DFT results

According to DFT-PBE, a sheet of TiBr3 (+1.5% uniaxial strain along a shortest lattice vector) has a work function of 4.9 eV.
According to DFT-PBE, ordered In0.5Al1.5O3 [Cm, No. 8] has a mean distance from the Al site to its first shell of neighbours of 1.930 Å.
At the DFT-PBE level, a 2D form of S1 Se1 Ti1 (cell parameters taken from ReSSe) shows a density of states within about 0.2 eV of the Fermi level of 0.748 states/eV per atom.
At the PET-OMAD-S (machine-learned potential) level, Ga6AlSb2As5 [Cm] shows a lowest optical phonon at the zone centre (negative if imaginary) of 49.52 cm⁻¹.
At the PET-OMat-S (machine-learned potential) level, ordered Sn0.25Ge0.25Si0.5O2 [P1, No. 1] (biaxial ε∥ = -3%, (001) plane) shows a volume of 16 Å³/atom.
According to PBE+D3(BJ), Mo2 Nb1 Re1 S8 [P-6m2, No. 187] has a magnetic moment of 0.0 μB/atom.
According to rev-vdW-DF2, Ga2 Ge2 Te5 [P-3m1, No. 164] (biaxial ε∥ = +3%, (0001) plane) has a strain normal to the (0001) plane of -4.387 %.
According to DFT-PBEsol, cubic cesium lead bromide [Pm-3m, No. 221] has a shear modulus (Hill average) of 8.71 GPa, a Young's modulus (Hill average) of 23.06 GPa, an elastic constant C11 of 52.40 GPa, an elastic constant C12 of 6.44 GPa and an elastic constant C44 of 3.93 GPa. Experiment gives CsPbBr3 (Pm-3m) a C44 of 2.45 GPa (at 420 K, by inelastic neutron scattering, on a single crystal). Experiment gives CsPbBr3 (Pnma) a Young's modulus of 15.8 GPa.
At the rev-vdW-DF2 level, lead(II) oxide (PbO) [Pmn21, No. 31] (biaxial ε∥ = -0.8%, (010) plane) shows a longest distance from Pb to its first shell of neighbours of 2.433 Å and a strain normal to the (010) plane of 0.560 %.
According to MEAM (force field), B2 nickel monoaluminide (remark: without LO-TO splitting) has a highest zone-center phonon of 307 cm-1.
According to DFT-PBE, Fe2 Mn1 Ni5 [Pmmm, No. 47] has a formation energy of 0.0 eV/atom.
At the DFT-PBEsol level, Hg1 Se1 Sn1 Te1 [Pmm2, No. 25] (uniaxially strained by +3% along [010]) shows a density of states within about 0.2 eV of the Fermi level of 0.241 states/eV per atom, a mean Fermi velocity of 7.367 10⁵ m/s, an energy relative to the unstrained cell of 5.723 meV/atom and a uniaxial stress, positive in tension of 2.358 GPa.
According to DFT-PBEsol, Nb1 O6 Pb2 Ti1 [P4mm, No. 99] has a formation energy of -2.3 eV/atom.
At the hybrid DFT (HSE06) level, C3 O8 Ti1 [C2, No. 5] shows a calculated smallest direct gap of 4.319 eV.
According to DFT (r2SCAN), ordered Ga0.5Al0.5N [R3m, No. 160] (R3m ordering, 38% unlike pairs) has a lattice constant a of 3.135 Å, a lattice constant c of 61.45 Å, a density of 4.750 g/cm³ and a mean distance to the nearest neighbour of 1.905 Å.
At the SevenNet-l3i5 (machine-learned potential) level, paraelectric lithium tantalate (uniaxially strained by -0.75% along [1-100]) shows a lowest optical phonon at the zone centre (negative if imaginary) of -152.0 cm⁻¹.
According to DFT-PBE, Co1 Ni3 Si8 [C2/m, No. 12] (uniaxially strained by +1.5% along [010]) has a density of states within about 0.4 eV of the Fermi level of 0.196 states/eV per atom.
At the DFT-PBE level, TaWMo [Fmm2] (+3% biaxial strain in the (001) plane) shows a volume of 17 Å³/atom.
At the DFT-PBE level, orthorhombic tridymite (silica) [C2221, No. 20] (biaxial ε∥ = -1.2%, (001) plane) shows a static dielectric constant of 4. In the lab, unstrained SiO2 (amorphous, fused silica) shows a static permittivity of 3.78.
According to DFT (r2SCAN), Pt3Zn3Sb2 [Pmm2] (remark: doubtful: it includes the strain energy of another functional's geometry) has a formation energy of -0.2 eV/atom.
According to DFT (r2SCAN), WSeO6 [Pmm2] has a density of states within about 0.2 eV of the Fermi level of 0.314 states/eV per atom.
At the DFT-PBE level, La2 O6 Pb1 Sn1 [P4/mmm, No. 123] (remark: doubtful) shows a density of states within about 0.2 eV of the Fermi level of 0.670 states/eV per atom.
According to DFT-PBE, SrCaTi2O6 [Fm-3m] (remark: doubtful) has a hole mass (harmonic mean over directions) of 1.178 m_e.
At the r²SCAN+SOC level, L12 ThRh3 shows a volume of 17 Å³/atom. Measurements on ThRh3 (Pm-3m) find a volume of 17.73 Å³/atom (diffraction).